Simulation summary

rock-salt silver bromide (space group Fm-3m, No. 225) was studied in r²SCANh, where its isotropic shear modulus equals 10.3 GPa, its isotropic Young's modulus equals 28.8 GPa, its isotropic Poisson's ratio equals 0.392, its elastic constant C11 equals 65.1 GPa, its elastic constant C12 equals 34.3 GPa and its elastic constant C13 equals 34.3 GPa. When it is measured, the shear modulus is 8.8 GPa, the Young's modulus is 25.3 GPa, the Poisson's ratio is 0.397 (NaCl type, polycrystal, Voigt average from single-crystal elastic constants), the C11 is 56.3 GPa (rock-salt, single crystal, 300 K) and the C12 is 32.8 GPa (cubic, single crystal, 298 K).
Bi5CsTi3 (space group P6/mmm, No. 191) was studied in revPBE, where its isotropic shear modulus equals 10.2 GPa, its isotropic Young's modulus equals 26.0 GPa, its isotropic Poisson's ratio equals 0.277, its elastic constant C11 equals 66.4 GPa, its elastic constant C12 equals 27.3 GPa and its elastic constant C13 equals 7.2 GPa.
Within GGA-PBE, ruthenium dioxide (RuO2) (space group Pa-3, No. 205) is found to have an isotropic shear modulus of 150 GPa, an isotropic Young's modulus of 381 GPa, an isotropic Poisson's ratio of 0.274, an elastic constant C11 of 462 GPa, an elastic constant C12 of 190 GPa and an elastic constant C13 of 190 GPa.
molybdenum (Mo) (space group Im-3m, No. 229) was studied in r²SCAN, where its isotropic shear modulus equals 126 GPa, its isotropic Young's modulus equals 327 GPa, its isotropic Poisson's ratio equals 0.301, its elastic constant C11 equals 491 GPa, its elastic constant C12 equals 165 GPa and its elastic constant C13 equals 165 GPa. In the lab, it shows a shear modulus of 125.6 GPa (bcc, polycrystal, 293 K), a Young's modulus of 320 GPa (bcc, 293 K), a Poisson's ratio of 0.307, a C11 of 441 GPa (cubic, single crystal, 298 K, adiabatic) and a C12 of 172 GPa (single crystal, 293 K).
cubic titanium carbide was studied in PBE+D3, where its isotropic shear modulus equals 193 GPa, its isotropic Young's modulus equals 466 GPa, its isotropic Poisson's ratio equals 0.208, its elastic constant C11 equals 564 GPa, its elastic constant C12 equals 118 GPa and its elastic constant C13 equals 118 GPa. As measured, TiC (Fm-3m) has a shear modulus of 186 GPa (single crystal, 298 K, carbon-deficient, C/Ti 0.91), a Young's modulus of 451 GPa (fcc), a Poisson's ratio of 0.17 (sound velocity), a C11 of 500 GPa (NaCl structure) and a C12 of 113 GPa (cubic, single crystal, 298 K).
rutile iron(II) fluoride was studied in HSEsol, where its isotropic shear modulus equals 36.3 GPa, its isotropic Young's modulus equals 98.6 GPa, its isotropic Poisson's ratio equals 0.356, its elastic constant C11 equals 131 GPa, its elastic constant C12 equals 101 GPa and its elastic constant C13 equals 96.7 GPa. When FeF2 (P42/mnm) is measured, the C11 is 126.5 GPa (1.5 K), the C12 is 98.72 GPa (1.5 K) and the C13 is 93 GPa (at 1.5 K).
Co3O4 (space group Fd-3m) was studied in PBE+D3 (remark: D3 may have made this false), where its isotropic shear modulus equals 81.9 GPa, its isotropic Young's modulus equals 218 GPa, its isotropic Poisson's ratio equals 0.331, its elastic constant C11 equals 309 GPa, its elastic constant C12 equals 168 GPa and its elastic constant C13 equals 168 GPa. In experiments on it, the shear modulus is 83.7 GPa (polycrystal, 295 K, resonant ultrasound spectroscopy), the Young's modulus is 219 GPa (polycrystal, 295 K, resonant ultrasound spectroscopy) and the Poisson's ratio is 0.308 (polycrystal, 295 K, resonant ultrasound spectroscopy).
dioptase (CuSiO3·H2O) was studied in rev-vdW-DF2, where its isotropic shear modulus equals 39.2 GPa, its isotropic Young's modulus equals 103 GPa, its isotropic Poisson's ratio equals 0.311, its elastic constant C11 equals 146 GPa, its elastic constant C12 equals 68.4 GPa and its elastic constant C13 equals 57.5 GPa.
δ-vanadium nitride was studied in HSE, where its isotropic shear modulus equals 197 GPa, its isotropic Young's modulus equals 474 GPa, its isotropic Poisson's ratio equals 0.205, its elastic constant C11 equals 645 GPa, its elastic constant C12 equals 79.9 GPa and its elastic constant C13 equals 79.9 GPa. As measured, it has a shear modulus of 159 GPa (isotropic average) and a Young's modulus of 380 GPa (cubic, 298 K). As measured, VN (Fm-3m) has a Poisson's ratio of 0.256 (film, VRH average of measured elastic constants). As measured, VN (cubic, Fm-3m) has a C11 of 537 GPa (epitaxial single-crystal film on MgO(001), 2.6 um thick, SAW velocity directional variation) and a C12 of 142 GPa (epitaxial single-crystal film on MgO(001), 2.6 um thick, SAW velocity directional variation).
Within LAK, rubidium tetrachlorocuprate (Rb2CuCl4) (space group Cmce, No. 64) is found to have an isotropic shear modulus of 8.21 GPa, an isotropic Young's modulus of 21.7 GPa, an isotropic Poisson's ratio of 0.324, an elastic constant C11 of 47.5 GPa, an elastic constant C12 of 13.9 GPa and an elastic constant C13 of 14.6 GPa.
Within r²SCAN, FeSiO3 (space group Pbca) is found to have an isotropic shear modulus of 52.3 GPa, an isotropic Young's modulus of 131 GPa, an isotropic Poisson's ratio of 0.250, an elastic constant C11 of 147 GPa, an elastic constant C12 of 58.5 GPa and an elastic constant C13 of 32.2 GPa. When it is measured, the shear modulus is 52 GPa (ferrosilite, 298 K, Voigt-Reuss-Hill average) and the Poisson's ratio is 0.28 (295 K, Voigt-Reuss-Hill average of measured elastic constants).
Within PBE+D3, beryllium aluminate (BeAl2O4) (space group Pnma, No. 62) is found to have an isotropic shear modulus of 153 GPa, an isotropic Young's modulus of 373 GPa, an isotropic Poisson's ratio of 0.219, an elastic constant C11 of 416 GPa, an elastic constant C12 of 118 GPa and an elastic constant C13 of 103 GPa. Measurements on it find a shear modulus of 160 GPa (single crystal, aggregate average of measured single-crystal elastic constants), a Young's modulus of 446 GPa and a Poisson's ratio of 0.3.